Task: estimate the DFT (r2SCAN) result for BOF (Pmn21).
Answer: mean atomic volume 9.1 Å³/atom

Task: estimate the DFT (r2SCAN) result for KInI2 (R-3m).
Answer: enthalpy of formation -1.10 eV/atom

Task: estimate the DFT (r2SCAN) result for tetragonal Na₂Pd (I4/mcm).
Answer: ρ 3.62 g/cm^3, energy above the lowest-energy combination of other phases 10 meV per atom, atomisation energy per atom 2.17 eV/atom and density of states at the Fermi level 0.28 per eV per atom

Q: What does DFT (r2SCAN) give for K3V5O14 (P31m)?
A: The net magnetization is 0.00 μ_B/atom.

Q: What does DFT (r2SCAN) give for WMo4Te4Se6 (Cm)?
A: The enthalpy of formation is -0.52 eV/atom.

Task: estimate the DFT (r2SCAN) result for rhombohedral Sr₃V₂O₈ (R3̄m).
Answer: net magnetization 0.00 μ_B/atom

Task: estimate the DFT (r2SCAN) result for Cu2Si3P5 (I-4m2).
Answer: ρ 3.42 g/cm^3, energy above the lowest-energy combination of other phases 76 meV per atom, atomisation energy per atom 4.06 eV/atom and density of states at the Fermi level 0.25 per eV per atom

Q: What does r2SCAN+rVV10 give for monoclinic Rb₂Bi₂S₃F₂ (C2/m)?
A: The mean atomic volume is 24.7 Å³/atom.

Q: What does r2SCAN, static, by perturbation theory give for TlSnF3 (R3m)?
A: The powder average of the second-order non-linear coefficient d at zero frequency is 3.79 pm/V and the maximum static SHG coefficient for parallel polarizations is 5.15 pm/V.

Q: What does r2SCAN+rVV10 give for antiperovskite Mg₃AsN?
A: The static dielectric constant ε0 is 29.3.

In the lab, Li2ZnGeS4 (Pc) shows a volume of 19.84 Å³/atom (296 K, diffraction).
Task: estimate the hybrid DFT (HSE06) result for orthorhombic Li₂ZnGeS₄ (Pmn2₁).
Answer: mean atomic volume 20.0 Å³/atom

Task: estimate the a learned potential, quasi-harmonic to first order, on a structure that the potential relaxed and DFT didn't result for K3BaBiTe (P-6m2).
Answer: MLIP-predicted CLTE at T = 300 K, averaged over the three axes 37.8 ppm/°C, average Grüneisen parameter at 300 K from a machine-learning potential 1.92, αV KT (300 K, ML potential) 2.07 MPa/K, linear thermal expansion coefficient along the a axis at 300 K from a machine-learning potential 24.3 ppm/°C, αb (300 K, MLIP) 24.3 ppm/°C and thermal expansion coefficient along the c axis at 300 K from a machine-learned potential 64.7 ppm/°C

Q: What does DFT (LDA) give for orthorhombic Mo₃NiB₃ (Cmcm)?
A: The mean atomic volume is 9.9 Å³/atom.

Task: estimate the r2SCAN+rVV10 result for rhombohedral LuInS₂ (R3̄m).
Answer: static dielectric constant ε0 42.2

Q: What does r2SCAN+rVV10 give for rock-salt HgTe?
A: The width of the transparency window above the lowest plasmon is 0.00 eV, the width of the energy window where the principal components of Re ε differ in sign is 0.00 eV, the CIE 1976 a,b chroma is 8, the CIELAB lightness is 82, the a* (redness/greenness) is -1 and the b* value is -8.

When BaNb2O6 (orthorhombic) is measured, the density is 5.44 g/cm³ (298 K).
Task: estimate the DFT (r2SCAN) result for tetragonal BaNb₂O₆ (P4).
Answer: ρ 5.47 g/cm^3, energy above the lowest-energy combination of other phases 21 meV per atom and atomisation energy per atom 6.65 eV/atom

Task: estimate the DFT (r2SCAN) result for rhombohedral LiZrS₂ (R3̄m).
Answer: mean atomic volume 17.7 Å³/atom

Task: estimate the r2SCAN+rVV10 result for monoclinic Na₂LiICl₄ (C2/m).
Answer: ρ 2.86 g/cm^3, energy above the lowest-energy combination of other phases 42 meV per atom and atomisation energy per atom 2.95 eV/atom

Q: What does DFT (r2SCAN) give for orthorhombic Ag₂ZnSiO₄ (C222)?
A: The ρ is 5.54 g/cm^3, the energy above the lowest-energy combination of other phases is 46 meV per atom and the atomisation energy per atom is 4.48 eV/atom.

Task: estimate the r2SCAN's bands with HSE06's correction to the gap (without spin-orbit coupling) result for cubic K₂RhInH₆ (Fm3̄m) (temperature: 300, doping: 20).
Answer: computed energy gap Eg of the underlying band structure (overlap taken as negative) 0.92 eV

Task: estimate the hybrid DFT (HSE06) result for Rb4BeP2 (R-3m).
Answer: computed band gap Eg 1.68 eV

Task: estimate the an independent-particle absorption spectrum (r2SCAN+D4, shifted to HSE06's gap) result for monoclinic Si₂OCl₂ (C2/m).
Answer: photon energy at which the absorption coefficient reaches 1 μm⁻¹ 1.75 eV, electronic contribution to the relative permittivity at the independent-particle level 3.53, independent-particle birefringence Δn in the long-wavelength limit 0.469, index of refraction n(λ → ∞) at the independent-particle level 1.88 and computed absorption onset relative to the band gap 0.00 eV

Task: estimate the r2SCAN+rVV10 result for rhombohedral MgHgBr₂ (R3̄m).
Answer: net magnetization 0.00 μ_B/atom

Task: estimate the DFT (r2SCAN) result for hexagonal CsCdSb (P6₃/mmc).
Answer: ρ 4.97 g/cm^3, energy above the lowest-energy combination of other phases -70 meV per atom and atomisation energy per atom 1.97 eV/atom

Task: estimate the r2SCAN+D4 result for trigonal Bi₂S₂BrCl (P3m1).
Answer: ρ 5.64 g/cm^3 and energy above the lowest-energy combination of other phases 48 meV per atom

Task: estimate the r2SCAN+rVV10 with independent particles and HSE06's gap, at 589 nm result for trigonal Ba₂CdI₃Br₃ (P31m) (gap: HSE06, wavelength: 589, thickness: 500).
Answer: refractive index at 589 nm (for photon energies below the direct gap) 2.18 and birefringence at 589 nm (if below the direct band gap) 0.102

Task: estimate the anisotropic Eliashberg theory in PBEsol result for orthorhombic TiZnAl (Cmmm).
Answer: anisotropic Eliashberg Tc 0.0 K

Task: estimate the r2SCAN+rVV10 result for trigonal GaNHF (P3m1).
Answer: enthalpy of formation -1.39 eV/atom

Q: What does vdW-DF3-opt2 give for alpha-LiMgN (F4̄3m)?
A: The mean atomic volume is 10.2 Å³/atom.

Task: estimate the DFT (r2SCAN) result for Cu3S2 (P63/mmc).
Answer: minimum ħω_p over polarizations 2.26 eV, solar absorptivity of a planar surface 57 %, visible light transmittance of a film 200 nm thick 7 %, R(633 nm) 13 %, plasmonic figure of merit −ε′/ε″ at 633 nm 0.00 and difference in reflectivity between polarization directions at a wavelength of 633 nm 9 points

Task: estimate the r2SCAN+D4 result for orthorhombic LaSI (Pmmn).
Answer: mean atomic volume 39.8 Å³/atom

Task: estimate the DFT (r2SCAN) result for cubic HfTi₃Os₄ (Im3̄m).
Answer: enthalpy of formation -0.76 eV/atom